Calculated properties

When ThMnCoGe2 in P4/nmm is calculated with DFT (r2SCAN), the formation energy is -0.6 eV per atom.

When KMnS2 (potassium manganese sulfide) in I-42d, No. 122 is calculated with DFT (r2SCAN), the formation energy is -1.1 eV per atom.

When C14 NbMn2 is calculated with DFT (r2SCAN), the formation energy is -0.1 eV per atom. As measured, it has a formation enthalpy of -45.2 kJ/mol (at 298 K, by drop calorimetry).

When Na2NiVCl6 (sodium nickel vanadium chloride) in R3, No. 146 is calculated with r²SCAN+U, the formation energy is -1.6 eV per atom.

When La2AlMoO6 in P21/c is calculated with DFT (r2SCAN), the formation energy is -3.2 eV per atom.

When Ca2Co3O8 (calcium cobalt oxide) in R-3m, No. 166 is calculated with DFT (r2SCAN), the formation energy is -1.8 eV per atom.

When C3H6P2O3 in Pmn21, No. 31 is calculated with r²SCAN+D4, the formation energy is -0.5 eV per atom.

We ran r²SCAN+U on AgFe2F7 in Cmc21 and found that its formation energy is -2.3 eV per atom.

When V4S9I4 in P4/nmm, No. 129 is calculated with r²SCAN+rVV10, the formation energy is -0.8 eV per atom.

When intermetallic GdMg2Cu3 in P4/mmm, No. 123 is calculated with DFT (r2SCAN), the formation energy is -0.1 eV per atom.

We ran DFT (r2SCAN) on Gd2Bi in I4/mmm and found that its formation energy is -0.8 eV per atom.

We ran DFT (r2SCAN) on Cs2AgInI6 in Fm-3m and found that its formation energy is -1.0 eV per atom.